PBE+U run on CoCr3Mg2O8 (C2/m) finished: V/N = 10.6 Å3/atom
SevenNet-l3i5+D3(BJ) (machine-learned potential) run on AlNO4 (I-4) finished: V/N = 11.1 Å3/atom
Tersoff (force field) run on SiGe3 (P3m1), +3% biaxial strain in the (0001) plane finished: V/N = 23.0 Å3/atom
PBE+U run on VCdO3 (Pnma) finished: V/N = 14.2 Å3/atom [experimental value: volume 13.39 Å³/atom (diffraction)]
DFT-LDA run on In2HgTe4 (Ama2) finished: V/N = 33.9 Å3/atom [experimental value: In2HgTe4 (I-4): volume 33.81 Å³/atom (diffraction)]
PET-OMat-S (machine-learned potential) run on L10 PdNi (P4/mmm) finished: V/N = 13.2 Å3/atom
GFN1-xTB (tight binding) run on Al3In2P5 (Imm2), -1% biaxial strain in the (100) plane finished: V/N = 23.0 Å3/atom
DFT (PBEsol) run on SiGe7 (P-43m), -1.6% biaxial strain in the (111) plane finished: V/N = 22.0 Å3/atom
DFT (PBE) run on Nb2CrB2 (P4/mbm) finished: V/N = 11.6 Å3/atom
r2SCAN meta-GGA run on hafnium monosilicide (Cmmm) finished: V/N = 17.5 Å3/atom [experimental value: HfSi (Pnma): volume 16.97 Å³/atom (diffraction)]
rigid-ion Morse (force field) run on zinc oxide, -0.75% biaxial strain in the (0001) plane finished: V/N = 11.6 Å3/atom [experimental value: unstrained ZnO (P63mc): volume 11.90 Å³/atom (293 K, diffraction)]
rev-vdW-DF2 run on Zn2SnSb2Te6 (R3m) finished: V/N = 31.8 Å3/atom
DFT (PBE) run on MgAl2 (Cmcm) finished: V/N = 18.3 Å3/atom
PET-MAD-S 1.6 (machine-learned potential) run on GePbO2 (P4mm), at 3 GPa finished: V/N = 15.8 Å3/atom
DFT (PBEsol) run on InAgPdFe (F-43m) finished: V/N = 15.9 Å3/atom
PET-OMat-S (machine-learned potential) run on α-tungsten trioxide (P4/nmm) (remark: doubtful) finished: V/N = 14.3 Å3/atom [experimental value: volume 13.83 Å³/atom (diffraction)]
DFT (PBE) run on Ta2GaScO8 (Imm2), at 7.5 GPa finished: V/N = 11.3 Å3/atom
DFT (PBE) run on CrTiMo2N4 (P2/m) finished: V/N = 9.7 Å3/atom
PET-MAD-S 1.6 (machine-learned potential) run on CsAu (Pm-3m) finished: V/N = 38.5 Å3/atom [experimental value: volume 38.71 Å³/atom (diffraction)]
r2SCAN meta-GGA run on hcp Zn (P63/mmc), +1% uniaxial strain along [0001] finished: V/N = 14.5 Å3/atom [experimental value: unstrained Zn (P63/mmc): volume 15.21 Å³/atom (diffraction)]
DFT (PBE) run on TiMo6Al (Pm-3) finished: V/N = 15.7 Å3/atom
MACE-MPA-0 (machine-learned potential) run on ScInGa2O6 (R3), R3 order with 100% unlike pairs finished: V/N = 11.2 Å3/atom
RPBE+D3 run on germanium disulfide (Pa-3) finished: V/N = 18.3 Å3/atom [experimental value: GeS2 (I-42d): volume 22.88 Å³/atom (diffraction)]
DFT (PBE) run on FeBiO2S (P4mm) finished: V/N = 16.5 Å3/atom
DFT (PBE) run on CdMoCs2F6 (Fm-3m) finished: V/N = 25.0 Å3/atom
DFT (PBEsol) run on alpha-quartz SiO2 (P3221) finished: V/N = 12.8 Å3/atom [experimental value: volume 12.58 Å³/atom (diffraction)]
r2SCAN meta-GGA run on GeSi2O6 (C2) finished: V/N = 12.9 Å3/atom
PET-MAD-S 1.6+D3(BJ) (machine-learned potential) run on silver metavanadate (Fd-3m) finished: V/N = 11.8 Å3/atom [experimental value: AgVO3 (C2/c): volume 14.08 Å³/atom (diffraction)]
DFT (PBEsol) run on SnSi3C4 (P-43m), +0.8% uniaxial strain along [111] finished: V/N = 11.8 Å3/atom
PET-OMAD-S (machine-learned potential) run on NbTaO5 (Pmc2_1), -2.25% biaxial strain in the (001) plane finished: V/N = 16.7 Å3/atom
PET-OMAD-S (machine-learned potential) run on ZnPdW6 (P4/mmm), -2.4% uniaxial strain along [110] finished: V/N = 15.0 Å3/atom
DFT (PBEsol) run on SnSiGe2 (R3m) finished: V/N = 24.9 Å3/atom